r2SCAN gives Mn4Zn3GaGe4 (space group Amm2) a unit-cell edge length a of 5.434 Å, a b-axis length of 5.436 Å, a cell length c of 12.09 Å, a crystal density of 7.216 g/cm^3 and an average nearest-neighbour interatomic distance of 2.518 Å. r2SCAN predicts that InB4N5 (space group Imm2) (at 1.5 GPa) (remark: without LO-TO splitting) has a maximum zone-center phonon frequency (no LO-TO splitting) of 1136 cm^-1. r2SCAN predicts that HfVTi2N4 (space group I4/mmm) (remark: not the ground state; doubtful) has a formation energy from the elements of -1.70 eV per atom. AFQMC gives CsNa2H3 (space group Immm) a cohesive energy of the solid of 1.968 eV per atom. r2SCAN predicts that InPd$_3$ (space group Immm, orthorhombic) has a theoretical energy band gap of 0.00 eV. HSE06+D3(BJ) predicts that YLiTe$_2$ (space group R3m, rhombohedral) has a V/N of 34.1 Å^3/atom. QSGW gives TaSc$_2$LiO$_6$ (space group R3, rhombohedral) a theoretical E$_g$ (direct) of 7.726 eV. r2SCAN predicts that Pt$_3$Ir$_6$ZrHf$_2$ (space group C2/m, monoclinic) (biaxially strained by -0.75% in the (001) plane) has a V/N of 15.4 Å^3/atom. HSE06 predicts that YSc3In2N6 (space group P3m1) has a V/N of 12.2 Å^3/atom. r2SCAN predicts that MoNb$_4$ (space group I4/m, tetragonal) (biaxially strained by +0.5% in the (001) plane) (remark: without LO-TO splitting) has a maximum zone-center phonon frequency (no LO-TO splitting) of 220 cm^-1. rVV10 predicts that Ga$_3$In$_3$SSe$_5$ (space group Cm, monoclinic) has a V/N of 27.7 Å^3/atom. PBEsol gives fluorite-type PtAl2 (space group Fm-3m) (-1.2% uniaxial strain along [111]) a V/N of 17.0 Å^3/atom. In experiments on unstrained PtAl2 (Fm-3m), the volume is 17.20 Å³/atom (diffraction). r²SCAN+rVV10 predicts that MgNi3S4 (space group P-43m) has a V/N of 16.8 Å^3/atom. r2SCAN predicts that BaMg3Se4 (space group Pm-3m) has a conduction-band effective mass of 0.22 mₑ. PBEsol gives Al$_3$In$_5$Sb$_8$ (space group Cm, monoclinic) a wavenumber of the lowest-lying optical phonon at the Brillouin zone centre (negative if imaginary) of 28.93 cm^-1. MACE-MPA-0 (machine-learned potential) predicts that Na$_4$KRbH$_6$ (space group C2/m, monoclinic) has a bulk modulus B of 16 GPa. PBEsol predicts that GaIn$_3$S$_2$Se$_4$ (space group P1, triclinic) has a G$_{VRH}$ of 14.58 GPa, an isotropic Young's modulus in the Voigt–Reuss–Hill (VRH) scheme of 36.74 GPa, a max. Γ phonon freq. (computed cell) of 364.7 cm^-1, an energy relative to the composition-weighted average of Ga$_2$SSe$_2$ and In$_2$SSe$_2$ in their Imm2 forms of 2.122 meV atom⁻¹, a ν (Hill average) of 0.260 and a v$_L$ (polycrystal) of 3.013 km/s. DD-RSH-CAM predicts that Mg3BN3 (space group P63/m) has a theoretical energy band gap of 3.79 eV. mTASK gives AlBNP (space group P3m1, trigonal) (under uniaxial strain of -1% in the [1$\bar{1}$00] direction) a theoretical energy band gap of 1.97 eV. DSH predicts that YMg$_2$SbO$_6$ (space group R$\bar{3}$, rhombohedral) has a theoretical energy band gap of 7.35 eV. PBEsol gives AuCa$_2$Sb (space group I4/mmm, tetragonal) a max. Γ phonon freq. (computed cell) of 226.3 cm^-1. PBEsol gives GeSi3 (space group R-3) (+1% uniaxial strain along [0001]) a DOS within ~0.2 eV of E$_F$ of 0.128 states/eV per atom, a strain energy of 0.843 meV atom⁻¹ and an axial stress under uniaxial loading (tensile positive) of 1.483 GPa. BEEF-vdW gives Ti8Ni2AgPd (space group I4/mmm) a DOS within ~0.4 eV of E$_F$ of 0.828 states/eV per atom. r²SCAN+rVV10 predicts that PtTlF6 (space group C2/m) has a V/N of 13.2 Å^3/atom.